- Pt4 Si4 Ti1 Zr3 (Pm): PET-MAD-S 1.6 (machine-learned potential) bulk modulus 171 GPa
- rock-salt InTe: GGA-PBEsol bulk modulus 49 GPa [expt.: bulk modulus 69.7 GPa (6-coordinate)]
- ordered GaTe0.5Se0.5 (P3m1): r²SCAN+D3(BJ) bulk modulus 26 GPa
- wurtzite AlSb (P63mc): GGA-PBEsol bulk modulus 54 GPa [expt.: AlSb (zincblende, F-43m): bulk modulus 58.2 GPa]
- Ge4Si (R-3m): PET-OMat-S (machine-learned potential) bulk modulus 61 GPa
- N1 V1 (Fm-3m), at 9 GPa: PET-OMAD-S (machine-learned potential) bulk modulus 346 GPa [expt.: N1 V1 (B1, Fm-3m): bulk modulus 268 GPa (film on MgO substrate, may not reflect bulk value)]
- CuAu-ordered GaAs0.5Sb0.5: MACE-MPA-0 (machine-learned potential) bulk modulus 51 GPa
- cubic perovskite SrZrO3: PET-OMAD-S (machine-learned potential) bulk modulus 157 GPa [expt.: SrZrO3 (Pnma): bulk modulus 157 GPa (powder, quoted from McKnight et al. and Knight and Bull)]
- B2 RhAl: GGA-PBEsol bulk modulus 209 GPa
- Ag3 I4 Na1 (P-43m): PET-MAD-S 1.6 (machine-learned potential) bulk modulus 22 GPa
- B1 InN, at the lattice parameters of ZrN: PET-OMat-S (machine-learned potential) bulk modulus 215 GPa [expt.: InN (rock-salt, Fm-3m): bulk modulus 163 GPa (high-pressure phase, zero-pressure value, energy-dispersive XRD)]
- Si2 Ta1 Zr1 (Pm): MACE-MPA-0 (machine-learned potential) bulk modulus 173 GPa